According to HSE06, Cu on the Au site (CuAu) in hexagonal BaAu2Sn (space group No. 194) (25% Cu) has an electronic DOS in a window of about ±0.4 eV centered on the Fermi energy of 0.329 states/eV per atom.
According to r2SCAN, As substituting for S (site 1 of 5) in CdZn5S5Se (space group Cm) (1 in 15) has a ΔE_sub of 2.62 eV.
At the HSE06 level, tetragonal InAl4PSb4 (100) (space group No. 82) (14.4 Å film) shows a calculated minimum direct band gap of 1.013 eV.
At the BEEF-vdW level, rhombohedral CsLiTlBi (11-20) (space group No. 160) (7.3 Å film) shows an ionization potential (IP) of 3.34 eV.
At the r²SCAN+SOC level, orthorhombic W2PtPd3 (110) (space group No. 25) (4.5 Å film) shows a vacuum work function of 5.02 eV.
At the PBEsol level, monoclinic TiVWFeCo8 (space group No. 8) shows an atomic volume of 10.9 A^3/atom.
According to r2SCAN, tetragonal Y5NiAu4 (101) (space group No. 123) (6.9 Å film) has a vacuum work function of 3.37 eV.
According to r²SCAN-L, orthorhombic Nb2CN (space group No. 36) has an electronic DOS in a window of about ±0.4 eV centered on the Fermi energy of 0.542 states/eV per atom.
According to PBEsol, a neutral Sn-on-Ge antisite (site 1 of 2) in La8Ge5Sn (space group I-4) (28-atom cell) has an electronic DOS in a window of about ±0.4 eV centered on the Fermi energy of 0.632 states/eV per atom.
According to vdW-DF, Re on the vanadium site (Re(V)) in tetragonal scheelite BiVO4 (1 in 4) (remark: doubtful) has a total spin moment ms of the cell of 0.408 Bohr magnetons and a largest local magnetic moment (spin contribution) of 0.184 Bohr magnetons.
According to r2SCAN, the (100) surface of CsAgCl2 (space group P4/nmm) (9.9 Å film) has an EA of 2.61 eV.
At the PBEsol level, triclinic Hf2PdS6 (space group No. 2) (remark: doubtful) shows a hole effective mass mh* harmonically averaged over directions of 1.090 m_e.
At the HISS level, NiTa2O6 (space group P42/mnm) shows a calculated largest gap near EF of 5.053 eV, a calculated energy gap between occupied and unoccupied states of 5.053 eV and a largest local magnetic moment (spin contribution) of 1.774 Bohr magnetons. When NiTa2O6 (P42/mnm) is measured, the ordered moment is 1.6 μB (for Ni, 1.5 K, neutron powder diffraction).
At the HSE06 level, hexagonal AuRhO2 (space group No. 194) shows a calculated largest gap near EF of 1.709 eV and a calculated energy gap between occupied and unoccupied states of 1.709 eV.
At the HISS level, rhombohedral MgCd2HgTe4 (11-20) (space group No. 160) (11.5 Å film) shows a calculated minimum direct band gap of 2.154 eV.
According to r2SCAN, Ag2HgBr4 (space group I-4) has a ΔEf of -0.58 eV atom⁻¹.
At the MS1 level, Cu on the Si site (CuSi) in orthorhombic Si2N2O (space group No. 36) (1 in 16) shows a total spin moment ms of the cell of 3 Bohr magnetons and a largest local magnetic moment (spin contribution) of 0.956 Bohr magnetons.
According to HSE12s, hexagonal TaCrAlC (11-20) (space group No. 187) (6.0 Å film) has a vacuum work function of 3.78 eV.
At the PBEsol level, LaBiO2Te (space group I4mm) shows a ΔEf of -1.98 eV atom⁻¹.
At the r2SCAN level, tetragonal Ti2Al3 (space group No. 139) shows a lattice parameter a of 2.789 Å, a c-axis lattice parameter of 21.11 Å, a calculated density of 3.575 g/cm³, a mean nearest-neighbor separation of 2.789 Å and a shortest interatomic contact of 2.789 Å.
At the r²SCAN+D3(BJ)-ATM level, H on the O site (HO) (site 2 of 3) in monoclinic SrSnO3 (space group No. 11) (1 in 18) shows a calculated largest gap near EF of 1.464 eV and a calculated energy gap between occupied and unoccupied states of 0.651 eV. Experimentally, undoped SrSnO3 (Pnma) has a band gap of 3.93 eV.
At the r2SCAN level, Ta on the Ca site (TaCa) in hexagonal CaPd2Ga3 (space group No. 191) (1 in 6) shows a mean distance between the dopant and its 18 nearest neighbours of 3.198 Å and an atomic volume change ΔΩ/Ω0 of -3.187 %.
At the r²SCAN+D3(BJ) level, orthorhombic IrWO5 (space group No. 38) shows an electronic DOS in a window of about ±0.4 eV centered on the Fermi energy of 0.251 states/eV per atom.
At the LDA level, As substituting for S in In4Se3S (space group P63mc) (1 in 6) (remark: doubtful) shows a total spin moment ms of the cell of 0.000 Bohr magnetons and a largest local magnetic moment (spin contribution) of 0.000 Bohr magnetons.